DFT results

V-Mo-Rh compound V6Mo5Rh in Immm by r²SCAN -> V/N 14.1 A^3/atom
titanium sulfide (Ti4S) in P2/c by r²SCAN -> V/N 17.2 A^3/atom
Pd-Ga-Bi compound Pd5GaBi in P4/mmm by r²SCAN -> V/N 16.8 A^3/atom
yttrium aluminum nitride (Y3AlN) in Pm-3m by r²SCAN -> V/N 21.7 A^3/atom
Au-Tl-Bi compound AuTl3Bi in P42/mnm by r²SCAN -> V/N 29.2 A^3/atom
InB3O6 in C2 by r²SCANh -> V/N 11.9 A^3/atom
yttrium disilicide in Cmmm by r²SCAN -> V/N 19.5 A^3/atom; vs observed: YSi2 (P6/mmm): volume 17.53 Å³/atom (diffraction)
AcBN2 in P-1 by r²SCAN -> V/N 14.0 A^3/atom
Cs-Bi compound Cs3Bi4 in Immm by r²SCAN+rVV10 -> V/N 49.6 A^3/atom
Ba-Pt-Bi compound BaPtBi in P-6m2 by r²SCAN -> V/N 31.4 A^3/atom
Ca2PrZn in I4/mmm by r²SCAN+rVV10 -> V/N 32.6 A^3/atom
titanium nickel phosphide (TiNiP2) in P63/mmc by r²SCAN -> V/N 13.8 A^3/atom